Computed values

We ran HSE06 on a neutral Na-on-As antisite (next to 4 Li and 2 Na) in Cs2NaLi3As2 (Pm) (32-atom cell) (remark: doubtful: the moment doesn't fit the electron count, so bands are partly filled on this k-mesh) and found that its theoretical largest energy gap near the Fermi level is 0.547 eV, its theoretical E_gap (HOMO-LUMO) is 0.000 eV, its net spin magnetisation per cell is 1.25 Bohr magnetons and its highest spin moment of any atom is 0.072 Bohr magnetons.

We ran evGW0@r2SCAN on CsK2Br3 (P-3m1) and found that its theoretical largest energy gap near the Fermi level is 7.042 eV and its theoretical E_gap (HOMO-LUMO) is 7.042 eV.

When Br incorporated on the Te sublattice (Br_Te) in MoSTe (P-6m2, hexagonal) (1 of 8 replaced) is calculated with optB88-vdW, the theoretical largest energy gap near the Fermi level is 0.313 eV and the theoretical E_gap (HOMO-LUMO) is 0.000 eV.

When Ag substituting for Cd in CdGeN2 (I-42d) (10% Ag) is calculated with r²SCAN, the theoretical largest energy gap near the Fermi level is 0.481 eV and the theoretical E_gap (HOMO-LUMO) is 0.264 eV.

When B incorporated on the Si sublattice (B_Si) (site 4 of 5) in Ti3Si5C8 (Pm, monoclinic) (1 of 10 replaced) is calculated with HSE06, the theoretical largest energy gap near the Fermi level is 1.172 eV, the theoretical E_gap (HOMO-LUMO) is 1.172 eV, the net spin magnetisation per cell is 1 Bohr magnetons and the highest spin moment of any atom is 0.429 Bohr magnetons.

We ran PBEsol on In incorporated on the Zn sublattice (In_Zn) in Zn3Al2Se6 (R3, rhombohedral) (with 8.33% indium) (remark: doubtful: the moment doesn't fit the electron count, so bands are partly filled on this k-mesh) and found that its theoretical largest energy gap near the Fermi level is 1.452 eV and its theoretical E_gap (HOMO-LUMO) is 0.000 eV.

When Sb incorporated on the P sublattice (Sb_P) in ordered In0.5Ga0.5P0.25As0.75 (Pm, monoclinic) (1 of 4 replaced) is calculated with HSE06, the theoretical largest energy gap near the Fermi level is 0.798 eV and the theoretical E_gap (HOMO-LUMO) is 0.798 eV.

We ran LDA on a neutral Ga vacancy in Ga2TaSbO8 (Cmmm) (24-atom cell) and found that its theoretical largest energy gap near the Fermi level is 1.601 eV and its theoretical E_gap (HOMO-LUMO) is 0.000 eV.

We ran LDA on TeSe3O (P1, triclinic) and found that its theoretical largest energy gap near the Fermi level is 1.031 eV and its theoretical E_gap (HOMO-LUMO) is 1.031 eV.

When ordered WS0.5Se1.5 (Imm2, orthorhombic) is calculated with r2SCAN+D3(BJ), the theoretical largest energy gap near the Fermi level is 1.109 eV and the theoretical E_gap (HOMO-LUMO) is 1.109 eV.

When a neutral Te monovacancy (V_Te) (next to 1 Ga and 2 In) in ordered In0.5Ga1.5Se2Te (Cm, monoclinic) (30-atom supercell) is calculated with r²SCAN, the theoretical largest energy gap near the Fermi level is 0.991 eV and the theoretical E_gap (HOMO-LUMO) is 0.991 eV.

When Ga2AlNP2 (I-4m2, tetragonal) is calculated with LDA, the theoretical largest energy gap near the Fermi level is 0.634 eV and the theoretical E_gap (HOMO-LUMO) is 0.634 eV.

We ran PBEsol on Bi incorporated on the Te sublattice (Bi_Te) (site 1 of 2) in ordered LiInS0.5Te1.5 (C2, monoclinic) (1 of 12 replaced) (remark: doubtful) and found that its theoretical largest energy gap near the Fermi level is 0.690 eV.

We ran LC-ωPBE on As substituting for Bi in Cs2LiBi (Cmcm) (1 in 8) and found that its theoretical largest energy gap near the Fermi level is 5.279 eV and its theoretical E_gap (HOMO-LUMO) is 5.279 eV.

When Ca substituting for Y in Ba2YTaO6 (I4/m) (1 in 4) is calculated with DD-r2SCANH (remark: doubtful: the moment doesn't fit the electron count, so bands are partly filled on this k-mesh), the theoretical largest energy gap near the Fermi level is 5.353 eV, the theoretical E_gap (HOMO-LUMO) is 0.000 eV, the net spin magnetisation per cell is 0.500 Bohr magnetons and the highest spin moment of any atom is 0.053 Bohr magnetons. Measurements on undoped Ba2YTaO6 (Fm-3m) find a band gap of 4.6 eV (powder, diffuse reflectance).

When Sn incorporated on the Bi sublattice (Sn_Bi) in Cs2InBiI6 (R-3, rhombohedral) (1 of 4 replaced) is calculated with r²SCAN, the theoretical largest energy gap near the Fermi level is 0.529 eV and the theoretical E_gap (HOMO-LUMO) is 0.000 eV.